First-principles data

Formula	Space group	Case	experiment	Method	Remark	Result
CoNi3Ge2Si2	Pm, No. 6	-	-	MACE-MPA-0 (machine-learned potential)	-	lowest zone-centre optic mode frequency (negative when imaginary) 121.7 cm-1
HfPtSi	F-43m, No. 216	biaxially strained by +2% in the (110) plane, cell otherwise fixed	-	PBE	-	E_strained − E_unstrained 16.56 meV atom⁻¹; average in-plane normal stress (+ tensile, − compressive) 6.754 GPa
LaAg2	Imma, No. 74	(010)-plane biaxial strain: +1%	-	PBEsol+D3(BJ)	-	density of states N(E) averaged over approximately EF ± 0.2 eV 0.843 states/eV per atom
HfZr3O8	P-4m2, No. 115	(110)-plane biaxial strain: +0.8%	-	PBEsol	-	cell volume per atom 11 Å^3/atom
MnP-type FeP	-	-	formation enthalpy = -30 kcal/mol (298 K)	vdW-DF-cx	doubtful: it includes the strain energy of another functional's geometry	formation energy -0.7 eV atom⁻¹
B2 TiNi	Pm-3m, No. 221	-	TiNi (P21/m): volume = 13.64 Å³/atom (diffraction)	MACE-MPA-0 (machine-learned potential)	-	cell volume per atom 14 Å^3/atom
TiTaC	P3m1	on the lattice of TiMoC	-	PBEsol	-	density of states N(E) averaged over approximately EF ± 0.2 eV 0.843 states/eV per atom; average electron speed at the Fermi level 2.990 10⁵ m/s
SnZnO2	C2/m, No. 12	-	-	rev-vdW-DF2	-	formation energy -1.3 eV atom⁻¹
Ge5STe4	I4/mmm, No. 139	-	-	PBE	-	a-axis lattice constant 4.189 angstrom; unit-cell parameter c 29.51 angstrom; mass density 5.809 g/cm3; average nearest-neighbour interatomic distance 2.847 angstrom
In2GaAlS6	P-6m2	-	-	PBEsol	without LO-TO splitting	highest Γ-point phonon frequency 443 cm-1
Ca6GaN5	P63/mcm	on the lattice of Sr6GaN5	-	r2SCAN+D3(BJ)	-	electron effective mass 0.33 mₑ
Sc2CO	R-3m, No. 166	(0001)-plane biaxial strain: +1.6%	-	MACE-MPA-0 (machine-learned potential)	-	E_strained − E_unstrained 8.110 meV atom⁻¹; average in-plane normal stress (+ tensile, − compressive) 6.520 GPa